Formula, Symmetry, System, Functional, Remark, Volume per atom [Å^3/atom], expt.
ZrCr3N4, Cmmm, -, DFT-PBE, -, 10, -
Mo1 S1 Te1, R3m, -3% (0001) biaxial strain, PBE+rVV10L, -, 21, -
ScGaN2, R-3m, +0.5% biaxial strain in the (0001) plane, PET-MAD-S 1.6 (machine-learned potential), -, 10, -
Al2 N7 Sc5, C2/m, -, DFT-PBEsol, -, 10, -
NaAlGe, P4/nmm, -, DFT-PBEsol, -, 21, volume 21.46 Å³/atom (diffraction)
Bi1 I1 Pd1 Pt1, P3m1, -, SevenNet-0 (machine-learned potential), -, 24, -
Ca3 Se1 Si1, Imma, -, PET-OMAD-S+D3(BJ) (machine-learned potential), -, 29, -
anti-CdI2-type Ta2C, -, -2.4% (0001) biaxial strain, DFT (LDA), -, 13, "unstrained Ta2C (P-3m1): volume 13.77 Å³/atom (293 K, diffraction)"
Mg3ZnO4, Pm-3m, -, DFT-r2SCAN, -, 9, -
Ba1 O6 Sr1 Ti2, Amm2, uniaxial [001] strain of +0.75%, rigid-ion Morse (force field), doubtful, 12, -
Mg1 Se2 Zn1, P3m1, -, DFT-PBE, -, 25, -
Te, Pm-3m, -2.4% (001) biaxial strain, PET-OMAD-S (machine-learned potential), -, 30, unstrained Te (P3121): volume 33.94 Å³/atom (diffraction)